Simulation summary

We ran DFT-LDA on CsSrCaO6I [R3] and found that its theoretical E_gap is 2.51 eV.
When the V(Sn)^0 defect in tetragonal Sn2CdBeAs4 [I-42m] (32-atom cell, from the pure elements) is calculated with SCAN (remark: doubtful: it includes the strain energy of another functional's geometry), the energy of formation is 3.82 eV.
We ran DFT (PBEsol) on the Ge(O) defect (site 1 of 4) in grossite (Al4CaO7) (1 in 28) and found that its substitutional energy is 8.93 eV.
When the Cu(Ni) defect in hexagonal Ni3Mo4 [P6/mmm] (8.33% Cu) is calculated with r2SCAN meta-GGA, the cell length a is 4.736 Å, the c lattice constant is 4.800 Å, the mean distance between the dopant and its 4 nearest neighbours is 2.375 Å and the volume change per atom is 0.347 %.
We ran HSE06 hybrid DFT on monoclinic Au [C2/m] and found that its theoretical E_gap is 0.00 eV. As measured, Au (Fm-3m) has a band gap of 0 eV (a metal, no gap).
When the V(Cs)^0 defect (7-fold site) in orthorhombic AgCs2Cl [Cmcm] (40-atom cell, from the pure elements) is calculated with mBEEF (remark: doubtful: it includes the strain energy of another functional's geometry), the energy of formation is 1.04 eV.
We ran r2SCAN+rVV10 on the (110) surface of InNbO4 [C2/m] (11.1 Å film) and found that its conduction band minimum below the vacuum level is 3.38 eV.
We ran DFT (PBEsol) on a (11-20)-oriented surface of rhombohedral Mo4NbTa2Ti [R-3m] (6.8 Å film) and found that its density of states within about 0.2 eV of the Fermi energy is 1.059 states/eV per atom.
When a neutral C interstitial in La4Sn3 [I-43d] (28-atom cell) is calculated with DFT-LDA (remark: doubtful: the average over energy may be far from the value at the Fermi level itself, and can even change the other way), the density of states within about 0.4 eV of the Fermi energy is 0.632 states/eV per atom.
We ran r2SCAN meta-GGA on a neutral In vacancy (4-fold site) in In2Ga4N5As [P3] (36-atom cell) and found that its cell spin magnetic moment is 3 μB and its maximum atom-resolved spin moment is 0.606 μB.
When the (100) surface of TaGeSb [P4/nmm] (11.1 Å film) is calculated with DFT-LDA (remark: doubtful: it includes the strain energy of another functional's geometry), the specific surface energy is 1.73 J/m².
When the Ga(Si) defect (site 1 of 2) in trigonal WNb3Si2C6 [P3m1] (1 in 6) is calculated with r2SCAN+SOC, the density of states within about 0.4 eV of the Fermi energy is 0.388 states/eV per atom.
We ran r2SCAN meta-GGA on an atomically thin sheet of monoclinic Sn3V2Se10 [C2/m] (2 layers) and found that its net magnetic moment μ is 0.14 μB per atom.
When tetragonal MgCsP [P4/nmm] is calculated with DFT (PBEsol) (remark: doubtful), the directional harmonic mean hole mass ⟨1/mh*⟩⁻¹ is 0.837 m_e.
When a (101)-oriented surface of tetragonal Y3Ge2 [P4/mbm] (7.3 Å film) is calculated with vdW-DF3-opt1, the work function φ is 3.36 eV.
We ran optB88-vdW on tetragonal SrRbSb [P4/nmm] and found that its G_VRH is 7.29 GPa, its VRH-averaged elastic modulus E is 19.07 GPa, its elastic constant C11 is 30.82 GPa, its elastic constant C12 is 4.68 GPa, its elastic constant C13 is 12.67 GPa and its elastic constant C33 is 28.17 GPa.
When a neutral Cd vacancy in a sheet of CdI2 (36-atom cell) is calculated with r2SCAN+D4, the cell spin magnetic moment is 1.995 μB and the maximum atom-resolved spin moment is 0.173 μB.
We ran OFR2 on the V(Se)^0 defect (site 2 of 2) in orthorhombic ordered ZnS0.5Se0.375Te0.125 [Pmm2] (32-atom cell) and found that its theoretical largest Eg near the Fermi energy is 1.198 eV and its theoretical HOMO-LUMO energy gap ΔEHL is 1.198 eV.
We ran BEEF-vdW on TiTa2NbC4 [P4mm] and found that its density of states within about 0.2 eV of the Fermi energy is 0.344 states/eV per atom.
We ran DFT (PBEsol) on the Al(Zn)^0 defect in rhombohedral Al3CrZn2O8 [R-3m] (28-atom cell) and found that its cell spin magnetic moment is 6.906 μB and its maximum atom-resolved spin moment is 2.907 μB.
We ran HSE06 hybrid DFT on a (10-10)-oriented surface of wurtzite LiBr (14.3 Å film) and found that its theoretical minimum direct band gap is 6.018 eV. Experimentally, bulk LiBr (NaCl structure, Fm-3m) has a band gap of 7.6 eV.
We ran HISS on tetragonal NbSc2Si2 [P4/mbm] and found that its density of states within about 0.4 eV of the Fermi energy is 0.490 states/eV per atom.
We ran rVV10 on the V(Se)^0 defect (site 4 of 6) in monoclinic Pt3HfS2Se6 [Cm] (24-atom cell, from the pure elements) (remark: doubtful: it relaxed to a cell whose proportions differ from the given one's by over 8%) and found that its energy of formation is 1.80 eV.
When tetragonal CuBaSeF [P4/nmm] is calculated with DD-RSH-CAM, the theoretical largest Eg near the Fermi energy is 3.437 eV and the theoretical HOMO-LUMO energy gap ΔEHL is 3.437 eV. Measurements on it find a band gap of 3.0 eV (298 K, bulk sample, undoped).
We ran HISS on the (100) surface of arsenopyrite-type RhP2 [P21/c] (15.8 Å film) and found that its theoretical E_gap is 0.44 eV. In the lab, bulk RhP2 (P21/c) shows an optical gap of 1.0 eV (300 K, direct, approximate).
When the V(Rb)^0 defect in orthorhombic PbRb2Te2 [Ibam] (30-atom cell, from the pure elements) is calculated with DFT (PBEsol), the energy of formation is 2.18 eV.
We ran r2SCAN meta-GGA on the (110) surface of PdAsO4 [I41md] (6.9 Å film) and found that its theoretical E_gap is 0.00 eV.
We ran r2SCAN+D3(BJ) on the Ge(Bi) defect (site 3 of 3) in monoclinic InBi3Te6 [Cm] (1 in 9) (remark: doubtful: it includes the strain energy of another functional's geometry) and found that its substitutional energy is 0.97 eV.
We ran vdW-DF-C09 on Mo substituting for Zr (8-fold site) in Zr3GeO8 [I-42m] (1 in 6) and found that its cell spin magnetic moment is 2 μB and its maximum atom-resolved spin moment is 1.558 μB.
When cubic Ga7Ni3 [Im-3m] is calculated with SOGGA, the density of states within about 0.4 eV of the Fermi energy is 0.262 states/eV per atom.
When monoclinic Sc6SeS5 [C2/m] is calculated with DFT (PBEsol), the density of states within about 0.4 eV of the Fermi energy is 0.502 states/eV per atom.
When a (001)-oriented surface of orthorhombic Nb [Cccm] (4.8 Å film) is calculated with HSE12s+SOC, the density of states within about 0.2 eV of the Fermi energy is 1.137 states/eV per atom.